RuNiGeSi in P21 | r2SCAN+rVV10 | Voigt–Reuss–Hill shear modulus 93.48 GPa | Young's modulus (Voigt–Reuss–Hill average) 243.2 GPa | ν_VRH 0.301
InGaPAs in I212121 | DFT (PBE) | Voigt–Reuss–Hill shear modulus 35.56 GPa | Young's modulus (Voigt–Reuss–Hill average) 89.20 GPa | ΔE_mix vs. P-4m2 In2PAs and P-4m2 Ga2PAs 9.253 meV/atom | ν_VRH 0.254 | empirical Vickers hardness estimate 5.370 GPa | aggregate compressional wave velocity VP 4.723 km/s
ordered CuBr0.5Cl0.5 in P-4m2 | r2SCAN meta-GGA | Voigt–Reuss–Hill shear modulus 10.60 GPa | Young's modulus (Voigt–Reuss–Hill average) 29.80 GPa | ΔE_mix vs. F-43m CuCl and F-43m CuBr 3.475 meV/atom | ν_VRH 0.406 | aggregate compressional wave velocity VP 3.730 km/s | transverse acoustic velocity vT in polycrystalline form 1.482 km/s
ordered AlAs0.25P0.75 in P-43m | PET-OMat-S (machine-learned potential) | Voigt–Reuss–Hill shear modulus 44.97 GPa | Young's modulus (Voigt–Reuss–Hill average) 113.3 GPa | Γ-point frequency of the computational cell's topmost phonon branch 415.6 cm-1 | ΔE_mix vs. F-43m AlP and F-43m AlAs 4.913 meV/atom | ν_VRH 0.260 | empirical Vickers hardness estimate 6.790 GPa
Ni3PdGe2Si2 in Pm | PET-OMat-S (machine-learned potential) | Voigt–Reuss–Hill shear modulus 53.63 GPa | Young's modulus (Voigt–Reuss–Hill average) 142.9 GPa | Γ-point frequency of the computational cell's topmost phonon branch 368.7 cm-1 | ΔE_mix vs. Pmc21 Ni2GeSi and Pmc21 Pd2GeSi 18.09 meV/atom
ordered Cd0.5Zn0.5O in P3m1 | MACE-MPA-0 (machine-learned potential) | Voigt–Reuss–Hill shear modulus 26.45 GPa | Young's modulus (Voigt–Reuss–Hill average) 73.26 GPa | elastic modulus C11 138.7 GPa | elastic modulus C12 83.03 GPa | elastic modulus C13 83.84 GPa | elastic modulus C33 181.1 GPa
fcc palladium | EAM (force field) | Voigt–Reuss–Hill shear modulus 49.38 GPa | Young's modulus (Voigt–Reuss–Hill average) 136.6 GPa | elastic modulus C11 232.8 GPa | elastic modulus C12 175.7 GPa | elastic modulus C44 71.29 GPa | Γ-point frequency of the computational cell's topmost phonon branch 213.5 cm-1 [measured: shear modulus 43 GPa (polycrystal, 298 K, coarse-grained, ultrasonic), Young's modulus 121 GPa, C11 227 GPa (cubic, single crystal, 298 K, adiabatic), C12 176 GPa (single crystal, 300 K), C44 72 GPa (cubic, single crystal, 298 K, adiabatic)]
InGaSbBi in R3m | PET-OMat-S (machine-learned potential) | Voigt–Reuss–Hill shear modulus 16.16 GPa | Young's modulus (Voigt–Reuss–Hill average) 41.95 GPa | elastic modulus C11 57.99 GPa | elastic modulus C12 24.40 GPa | elastic modulus C13 20.18 GPa | elastic modulus C33 66.63 GPa
TaNbVN3 in Amm2 | PET-OMAD-S (machine-learned potential) | Voigt–Reuss–Hill shear modulus 204.8 GPa | Young's modulus (Voigt–Reuss–Hill average) 502.5 GPa | ν_VRH 0.227
In8P3NAs4 in R3m | PET-OMAD-S (machine-learned potential) | Voigt–Reuss–Hill shear modulus 27.09 GPa | Young's modulus (Voigt–Reuss–Hill average) 70.76 GPa | elastic modulus C11 103.5 GPa | elastic modulus C12 41.93 GPa | elastic modulus C13 35.94 GPa | elastic modulus C33 112.7 GPa
Hf2Nb2Mo2C5 in Cm | SevenNet-0 (machine-learned potential) | Voigt–Reuss–Hill shear modulus 88.62 GPa | Young's modulus (Voigt–Reuss–Hill average) 235.9 GPa | ν_VRH 0.331
V2CoNiSiGe in I212121 | SevenNet-l3i5 (machine-learned potential) | Voigt–Reuss–Hill shear modulus 39.12 GPa | Young's modulus (Voigt–Reuss–Hill average) 110.7 GPa | Γ-point frequency of the computational cell's topmost phonon branch 376.0 cm-1 | ΔE_mix vs. P-4m2 V2CoNiSi2 and P-4m2 V2CoNiGe2 4.051 meV/atom | ν_VRH 0.414 | aggregate compressional wave velocity VP 6.472 km/s
HfTi2Si3O12 in P1 | MACE-MPA-0 (machine-learned potential) | Voigt–Reuss–Hill shear modulus 19.33 GPa | Young's modulus (Voigt–Reuss–Hill average) 45.64 GPa | Γ-point frequency of the computational cell's topmost phonon branch 1052 cm-1 | ΔE_mix vs. P2 TiSiO4 and P2 HfSiO4 3.182 meV/atom | ν_VRH 0.180 | aggregate compressional wave velocity VP 4.071 km/s
Na8TiSiO8 in P1 | SevenNet-0 (machine-learned potential) | Voigt–Reuss–Hill shear modulus 26.87 GPa | Young's modulus (Voigt–Reuss–Hill average) 68.60 GPa | Γ-point frequency of the computational cell's topmost phonon branch 876.1 cm-1 | ΔE_mix vs. P-1 Na4SiO4 and P-1 Na4TiO4 3.918 meV/atom | ν_VRH 0.277 | aggregate compressional wave velocity VP 5.812 km/s
Ru3Cu in P-6m2 | PET-OMAD-S (machine-learned potential) | Voigt–Reuss–Hill shear modulus 128.1 GPa | Young's modulus (Voigt–Reuss–Hill average) 329.5 GPa | elastic modulus C11 466.1 GPa | elastic modulus C12 168.8 GPa | elastic modulus C13 154.0 GPa | elastic modulus C33 431.1 GPa
In2AlGa3N6 in P1 | SevenNet-0 (machine-learned potential) | Voigt–Reuss–Hill shear modulus 77.90 GPa | Young's modulus (Voigt–Reuss–Hill average) 201.6 GPa | Γ-point frequency of the computational cell's topmost phonon branch 649.2 cm-1 | ΔE_mix vs. Cmc21 InAl2N3 and Cmc21 InGa2N3 -2.205 meV/atom | ν_VRH 0.294 | empirical Vickers hardness estimate 11.76 GPa
In4Ga2ScAlN8 in C2 | PET-MAD-S 1.6 (machine-learned potential) | Voigt–Reuss–Hill shear modulus 70.24 GPa | Young's modulus (Voigt–Reuss–Hill average) 182.9 GPa | Γ-point frequency of the computational cell's topmost phonon branch 659.9 cm-1 | ΔE_mix vs. I-4 In2GaAlN4 and I-4 In2GaScN4 12.65 meV/atom | ν_VRH 0.302 | aggregate compressional wave velocity VP 6.445 km/s
LiAgSe in P21 | DFT (PBEsol) (remark: doubtful) | Voigt–Reuss–Hill shear modulus 12.00 GPa | Young's modulus (Voigt–Reuss–Hill average) 33.24 GPa | ν_VRH 0.385 | aggregate compressional wave velocity VP 3.298 km/s | transverse acoustic velocity vT in polycrystalline form 1.429 km/s | ΘD (elastic) 182.5 K
Cd6TeSSe4 in Cm | Stillinger-Weber (force field) | Voigt–Reuss–Hill shear modulus 29.87 GPa | Young's modulus (Voigt–Reuss–Hill average) 75.28 GPa | Γ-point frequency of the computational cell's topmost phonon branch 353.4 cm-1 | ΔE_mix vs. Cm Cd3SSe2 and Cm Cd3TeSe2 2.111 meV/atom | ν_VRH 0.260 | aggregate compressional wave velocity VP 4.038 km/s
ZB indium(III) arsenide | DFT (PBE) (remark: doubtful) | Voigt–Reuss–Hill shear modulus 18.84 GPa | Young's modulus (Voigt–Reuss–Hill average) 50.05 GPa | elastic modulus C11 66.37 GPa | elastic modulus C12 39.71 GPa | elastic modulus C44 23.75 GPa | ν_VRH 0.328 [measured: shear modulus 28 GPa, Young's modulus 76 GPa (polycrystal), C11 83.3 GPa (cubic, 298 K), C12 45.3 GPa (cubic ZnS structure), C44 39.6 GPa, Poisson's ratio 0.282 (isotropic average of measured elastic constants)]
La4Pt4BiSb3 in P-43m | r2SCAN meta-GGA | Voigt–Reuss–Hill shear modulus 29.73 GPa | Young's modulus (Voigt–Reuss–Hill average) 80.28 GPa | Γ-point frequency of the computational cell's topmost phonon branch 165.2 cm-1 | ΔE_mix vs. F-43m LaPtBi and F-43m LaPtSb 0.764 meV/atom | ν_VRH 0.350 | aggregate compressional wave velocity VP 3.623 km/s
ordered ZnSe0.2Te0.8 in I-4 | PET-MAD-S 1.6 (machine-learned potential) | Voigt–Reuss–Hill shear modulus 25.11 GPa | Young's modulus (Voigt–Reuss–Hill average) 64.32 GPa | elastic modulus C11 76.70 GPa | elastic modulus C12 32.06 GPa | elastic modulus C13 38.07 GPa | elastic modulus C33 70.49 GPa
Fe2Ni3 in Immm | PET-OMat-S (machine-learned potential) | Voigt–Reuss–Hill shear modulus 81.81 GPa | Young's modulus (Voigt–Reuss–Hill average) 213.6 GPa | ν_VRH 0.305 | aggregate compressional wave velocity VP 5.835 km/s | transverse acoustic velocity vT in polycrystalline form 3.088 km/s | ΘD (elastic) 460.1 K
MgCdZn2Te4 in Cm | SevenNet-l3i5 (machine-learned potential) | Voigt–Reuss–Hill shear modulus 15.50 GPa | Young's modulus (Voigt–Reuss–Hill average) 41.05 GPa